Simulation summary

Task: estimate the PBEsol+SOC result for hexagonal Nd2O3.
Answer: maximum atom-resolved spin moment 2.787 μ_B and maximum absolute local orbital moment 1.868 μ_B
In experiments on Nd2O3 (P-3m1), the ordered moment is 1.87 μB (for Nd, give or take 0.1, at 0.28 K, by neutron diffraction, on a polycrystal).

Task: estimate the HSEsol result for ordered Hf0.5Ti0.5I2.5Br0.5 in Cm (1/1 superlattice) (remark: doubtful).
Answer: maximum atom-resolved spin moment 1.389 μ_B